Crystal; Symmetry; System; Functional; Remark; Result; observed
rhombohedral K4CdP2; R-3m, #166; -; PBE+D3(BJ); -; "calculated widest gap near the Fermi level 0.899 eV; calculated gap between filled and empty levels 0.899 eV"; -
orthorhombic TiSi2O6; C222, #21; Ta dopant on a Ti site (TaTi), site fraction 1/4; HSE06; -; "calculated widest gap near the Fermi level 3.714 eV; calculated gap between filled and empty levels 2.250 eV; net spin moment of the cell 1 μB; largest spin moment on one atom 0.264 μB"; -
calcite-type ScBO3; -; Ge dopant on a B site (GeB), site fraction 1/6; PBE; -; "calculated widest gap near the Fermi level 2.526 eV; calculated gap between filled and empty levels 0.400 eV"; -
cubic perovskite RbCaF3; -; -; HSE06@PBE; -; "calculated widest gap near the Fermi level 8.710 eV; calculated gap between filled and empty levels 8.710 eV"; band gap 10.8 eV (perovskite, impurity luminescence excitation spectrum)
Al2Se3; R3; neutral Se interstitial, 30-atom cell; PBE0@PBE; -; "calculated widest gap near the Fermi level 1.951 eV; calculated gap between filled and empty levels 1.951 eV"; undoped Al2Se3 (defect wurtzite, P63mc): band gap 3.1 eV (300 K)
S; P3121; -; PBE0@PBE; -; "calculated widest gap near the Fermi level 4.338 eV; calculated gap between filled and empty levels 4.338 eV"; S (Fddd): band gap 2.6 eV (300 K)
Al4P3N; P-43m; Se substituting for P, 1 in 12; mBJ; -; "calculated widest gap near the Fermi level 1.230 eV; calculated gap between filled and empty levels 0.000 eV"; -
Na2Li2TeSe; R3m; -; r2SCAN; -; "calculated widest gap near the Fermi level 2.749 eV; calculated gap between filled and empty levels 2.749 eV"; -
monoclinic InAl2N3; Cm, #8; -; PBE0+D3(BJ); -; "calculated widest gap near the Fermi level 3.623 eV; calculated gap between filled and empty levels 3.623 eV"; -
rhombohedral ScAlO3; R3m, #160; Ti dopant on a Sc site (TiSc), site fraction 1/7; LDA+U; -; "calculated widest gap near the Fermi level 2.109 eV; calculated gap between filled and empty levels 1.782 eV"; -
cubic Li6MgF8; Fm-3m, #225; -; r2SCAN+rVV10; -; "calculated widest gap near the Fermi level 9.412 eV; calculated gap between filled and empty levels 9.412 eV"; -
rhombohedral Mg8S3Se5; R3m, #160; As dopant on a S site (AsS) (site 3 of 3), 11.1% As doping; PBEsol; -; "calculated widest gap near the Fermi level 1.661 eV; calculated gap between filled and empty levels 0.440 eV"; -
orthorhombic AgCuS; Cmcm, #63; with +1.5% equibiaxial strain applied parallel to (001); PBE; -; "calculated widest gap near the Fermi level 0.313 eV; calculated gap between filled and empty levels 0.313 eV"; unstrained AgCuS (room-temperature orthorhombic (beta), Cmc21): band gap 0.9 eV (optical diffuse reflectance)
GaP; -; -; SCAN; -; "calculated widest gap near the Fermi level 1.873 eV; calculated gap between filled and empty levels 1.873 eV"; band gap 2.25 eV (zincblende, indirect)
alpha-GeTe; R3m; neutral Te vacancy, under +1.6% of biaxial strain in the (0001) plane, 32-atom cell; PBE0; -; "calculated widest gap near the Fermi level 1.605 eV; calculated gap between filled and empty levels 1.605 eV"; undoped GeTe (R3m): optical gap 0.8 eV (crystalline, approximate absorption edge, probably Burstein-shifted above the true gap)
hexagonal Na3P; -; -; HSE06; -; "calculated widest gap near the Fermi level 1.143 eV; calculated gap between filled and empty levels 1.143 eV"; -
Zn2SSe; R3m; neutral Zn interstitial, 28-atom cell; HSE06@PBE; -; "calculated widest gap near the Fermi level 1.337 eV; calculated gap between filled and empty levels 1.105 eV"; -
tetragonal LuNaSSe; I4_1md, #109; -; revTPSS; -; "calculated widest gap near the Fermi level 1.954 eV; calculated gap between filled and empty levels 1.954 eV"; -
hexagonal MgZn2O3; P6_3mc, #186; neutral Zn monovacancy (VZn) (site 1 of 2), 48-atom supercell; BLYP; -; "calculated widest gap near the Fermi level 1.622 eV; calculated gap between filled and empty levels 0.000 eV"; MgZn2O3 (alloy, P63mc): band gap 3.99 eV (film, optical transmission)
orthorhombic WMo3S8; Pmm2, #25; Cr dopant on a Mo site (CrMo) (site 3 of 3), 8.33% Cr doping; GFN1-xTB (tight binding); doubtful: it relaxed to a cell whose proportions differ from the given one's by over 8%; "calculated widest gap near the Fermi level 0.630 eV; calculated gap between filled and empty levels 0.630 eV"; -
trigonal W2SSe3; P3m1, #156; -; HSE06; -; "calculated widest gap near the Fermi level 1.356 eV; calculated gap between filled and empty levels 1.356 eV"; -
orthorhombic TiPN3; Amm2, #38; neutral P monovacancy (VP), 30-atom supercell; PBEsol; doubtful; calculated widest gap near the Fermi level 0.363 eV; -
orthorhombic MgCd2SSe2; Imm2, #44; biaxially strained by -1.2% in the ordered crystal's own (001) plane; PBE; -; "calculated widest gap near the Fermi level 1.162 eV; calculated gap between filled and empty levels 1.162 eV"; -
InAl2P3; Cm; Hf substituting for In (site 2 of 2), 1 in 6; HSE06; -; "calculated widest gap near the Fermi level 1.679 eV; calculated gap between filled and empty levels 0.628 eV"; -
MgZn3O4; Pm; neutral Zn vacancy (site 1 of 3), 32-atom cell; PBEsol+D3(BJ); -; "calculated widest gap near the Fermi level 1.552 eV; calculated gap between filled and empty levels 0.000 eV"; MgZn3O4 (alloy, P63mc): band gap 3.83 eV (film, optical absorption)
Li2CdSiO4; C2/m; under -2.4% of biaxial strain in the (001) plane (on the ordered crystal's own axes); PBE+D3(BJ); -; "calculated widest gap near the Fermi level 2.161 eV; calculated gap between filled and empty levels 2.161 eV"; -
A-type Y2O3; P-3m1; N substituting for O (6-fold site), under +1% of biaxial strain in the (0001) plane, 1 in 18; PBE; -; "calculated widest gap near the Fermi level 2.872 eV; calculated gap between filled and empty levels 0.266 eV"; undoped Y2O3 (Ia-3): band gap 5.6 eV (approximate)
HfZr2SiO8; I-4; neutral O vacancy (3-fold site), 24-atom cell; PBE0@PBE; -; "calculated widest gap near the Fermi level 3.289 eV; calculated gap between filled and empty levels 2.988 eV"; -
Ge2STe; Pm; under +0.8% of biaxial strain in the (001) plane (on the ordered crystal's own axes); RPBE; -; "calculated widest gap near the Fermi level 0.445 eV; calculated gap between filled and empty levels 0.445 eV"; -
orthorhombic BaPbZr2O6; Amm2, #38; neutral O monovacancy (VO) (6-fold site), 30-atom supercell; PBE+rVV10L; -; calculated widest gap near the Fermi level 2.760 eV; -
rutile SnO2; -; In dopant on a Sn site (InSn), site fraction 1/8; r2SCAN; -; "calculated widest gap near the Fermi level 1.732 eV; calculated gap between filled and empty levels 0.000 eV"; undoped SnO2 (rutile, P42/mnm): band gap 3.7 eV
trigonal Mo2S3Se; P-3m1, #164; neutral Se self-interstitial (Se_i), 36-atom supercell; B3LYP; -; "calculated widest gap near the Fermi level 0.675 eV; calculated gap between filled and empty levels 0.675 eV"; Mo2S3Se (alloy, P63/mmc): optical gap 1.79 eV (1 layer, photoluminescence)